First-principles data

crystal & space group & case & functional & calculated band gap [eV] & expt. \\
\hline
ZrSi$_{3}$C$_{2}$Ge$_{2}$ & R3m & - & r2SCAN & 0.00 & - \\
PbTiO2S & P4/mmm & at 2.5 GPa & HSE06 & 0.65 & - \\
thortveitite-type manganous pyrophosphate & - & (100)-plane biaxial strain: -0.5% & PBE & 1.59 & - \\
Ag2AlGaTe4 & I-4 & - & LDA & 0.67 & - \\
rock-salt YN & Fm-3m & - & HSE06 & 1.12 & band gap = 1.5 eV \\
CrB-type AlHf & - & under 5 GPa pressure & PBE & 0.00 & - \\
orthorhombic magnesium silicon nitride & Pna2$_{1}$ & - & PBE+D3(BJ) & 4.09 & band gap = 5.6 eV (X-ray emission and absorption) \\
Ga$_{3}$InSe$_{3}$S & P3m1 & under 4.5 GPa pressure & HSE06@PBE & 1.38 & - \\
Cu2S & R-3m & - & PBEsol & 0.73 & Cu2S (chalcocite, P21/c): band gap = 1.2 eV (direct) \\
BaF2 & P-62m & - & HSE06@PBE & 8.59 & BaF2 (cubic fluorite, Fm-3m): band gap = 11.0 eV \\
BaSiF6 & P2/m & - & HSE06 & 4.14 & - \\
NbP (niobium monophosphide) & I4$_{1}$md & (100)-plane biaxial strain: -4.5% & PBEsol & 0.00 & unstrained NbP (I41md): band gap = 0 eV (a metal, no gap) \\
ZnGeCl$_{6}$ & - & two-dimensional (2D) nanosheet, in the ZnGeBr$_{6}$ lattice & PBEsol & 2.29 & - \\
TiO$_{2}$ (titania) & Fm$\bar{3}$m & in the HfO$_{2}$ lattice & PBEsol & 0.95 & unstrained TiO2 (phase not stated): band gap = 3.22 eV \\
MgGeN2 & P3m1 & - & HSE06 & 1.44 & MgGeN2 (Pna21): band gap = 4.28 eV (film, optical transmittance) \\
As$_{2}$S$_{3}$ (diarsenic trisulfide) & - & two-dimensional (2D) nanosheet, +1% in-plane uniaxial strain perpendicular to the shortest lattice vector & HSE06@PBE & 2.76 & - \\
K2HgO2 & I4/mmm & -1% biaxial strain in the (110) plane & PBEsol & 2.11 & - \\
TlScSe$_{2}$ & R$\bar{3}$m & - & HSE03 & 0.82 & - \\
Sr2AgAuSb2 & P-6m2 & - & PBEsol & 0.00 & - \\
AgYK$_{2}$Br$_{6}$ & Fm$\bar{3}$m & - & HSE06@PBE & 4.44 & - \\
rhombohedral potassium niobium oxide & R3m & -1.6% uniaxial strain parallel to [11$\bar{2}$0] & HSE06@PBE & 3.92 & - \\
cubic CsO$_{4}$Cl & - & -0.5% uniaxial strain parallel to [110] & PBE & 5.33 & - \\
C14 ZrFe2 & P63/mmc & at 4.5 GPa & PBE & 0.00 & - \\
NiCdCa$_{2}$O$_{6}$ & P4/mmm & - & PBEsol & 0.00 & - \\